Experiment gives bulk Au (Fm-3m) a band gap of 0 eV (a metal, no gap). According to WC, a (111) slab of Au (gold) (9.4 Å slab) has a calculated E_gap of 0.00 eV.

When bulk BAs (cubic (zinc blende), F-43m) is measured, the band gap is 1.82 eV (single crystal, 300 K, UV-visible absorption). At the LDA level, a two-dimensional (2D) nanosheet of BAs (boron arsenide) [P6₃/mmc] (thickness of 3 layers) (remark: doubtful: the gap is so narrow that the bands may be crossed or inverted) shows a calculated E_gap of 0.03 eV.

At the GGA-PBEsol level, the Cu₂Al₃(101̄1) surface [R3̄m] (9.8 Å slab) shows a calculated E_gap of 0.00 eV.

Experimentally, bulk Te (P3121) has a band gap of 0.34 eV (300 K). According to HSE03, the t-tellurium(0001) surface (6.0 Å slab) has a calculated E_gap of 0.74 eV.

At the GGA-PBEsol level, the Si₂CGe(100) surface [Pmn2₁] (6.8 Å slab) shows a calculated E_gap of 0.34 eV.

At the HSE06@PBE level, a two-dimensional (2D) nanosheet of Si₂Ge₂H (bromine replacing the outermost hydrogen) shows a calculated E_gap of 1.07 eV.

At the GGA-PBE level, the GeSi₃(010) surface [P2₁/m] (5.8-Å-thick slab passivated with hydrogen) shows a calculated E_gap of 2.08 eV.

In the lab, bulk SiO2 (amorphous, fused silica) shows a band gap of 9.0 eV (298 K). According to GGA-PBEsol, the (001) surface of α-cristobalite SiO2 [P43212] (5.3 Å film) has a calculated E_gap of 3.30 eV.

According to HSEsol, a two-dimensional (2D) nanosheet of Sn₂PbGeSe₄ has a calculated E_gap of 1.55 eV.

Experimentally, C (Fd-3m) has a band gap of 5.5 eV (diamond, 298 K). According to HSE06@PBE, C [Fd-3m] has a calculated E_gap of 5.27 eV.

According to HSE06@PBE, Rb₂S₃ (rubidium trisulfide) [Cmc2₁] has a calculated E_gap of 2.36 eV.

When CdCl2 (R-3m) is measured, the band gap is 6.4 eV (single crystal, near-normal-incidence reflectance). At the PBE+D3(BJ) level, CdCl₂ (cadmium chloride) [R3̄m] shows a calculated E_gap of 3.43 eV.

At the HSE06@PBE level, antifluorite Li2Se [Fm-3m] shows a calculated E_gap of 3.79 eV.

At the GGA-PBE level, Ba₆N₂BiSb [P6̄m2] (remark: doubtful) shows a calculated E_gap of 0.84 eV.

According to r²SCAN, RuNiAl₃ [I4mm] has a calculated E_gap of 0.00 eV.

According to PBE+D3, the K₆Cl₅Br(110) surface [P2/m] (11.8 Å slab) has a calculated E_gap of 3.21 eV.

According to HSE06@PBE, the InGa₂P₂As(100) surface [Imm2] (6.1 Å slab) has a calculated E_gap of 1.14 eV.

In the lab, GeO2 (P3221) shows a band gap of 6.6 eV (hexagonal, quartz type). At the PBE0@PBE level, alpha-quartz germanium dioxide [P3₂21] shows a calculated E_gap of 6.14 eV.

According to PBEsol+D3(BJ), Cd₄Hg₂SeSTe₄ [C2] has a calculated E_gap of 0.00 eV.

According to HSE06@PBE, the Cd₂SSe(112̄0) surface [R3m] (4.2 Å slab) has a calculated E_gap of 2.84 eV.

According to GGA-PBE, a (100) slab of HfSiSe (hafnium silicon selenide) [P4/nmm] (7.1 Å slab) has a calculated E_gap of 0.23 eV.

According to GGA-PBEsol, the (100) surface of Sr2ZrTiO6 [I4/m] (11.2 Å film) has a calculated E_gap of 3.02 eV.

At the LDA level, the Ni₂Ag₃(100) surface [C2/m] (3.8 Å slab) shows a calculated E_gap of 0.00 eV.

According to GGA-PBEsol, ZrGeO₄ (zirconium germanate) [I4₁/a] has a calculated E_gap of 3.91 eV.

At the r²SCAN level, Hf₄CN₃ [Pm3̄m] shows a calculated E_gap of 0.00 eV.

In experiments on GeSe (Pnma), the band gap is 1.2 eV (optical). At the r²SCAN level, α-germanium selenide [Pnma] shows a calculated E_gap of 0.83 eV.

According to GGA-PBE, the LiYNCl(112̄0) surface [R3m] (7.0 Å slab) has a calculated E_gap of 1.89 eV.

According to GGA-PBE, a (110)-oriented film of SiS₂ (silicon disulfide) (roughly 14 Å in thickness, outermost S sites occupied by O) has a calculated E_gap of 3.14 eV.

According to PBE+D3, a two-dimensional (2D) nanosheet of Sb₂Se₂Te [R3̄m] (thickness of 2 layers) has a calculated E_gap of 0.55 eV.

According to rev-vdW-DF2, a sheet of PbGa2GeTe2 [C2/m] (2 layers) has a calculated E_gap of 0.00 eV.

According to HSE06@PBE, a (010)-oriented film of GaAl₂P₃ (around 12 Å thick, {110} surface in the parent cubic setting, substitutional N on the outermost P sites) has a calculated E_gap of 1.50 eV.

At the LDA level, a (100) slab of SrN₂ (strontium diazenide) [I4/mmm] (13.5 Å slab) shows a calculated E_gap of 0.00 eV.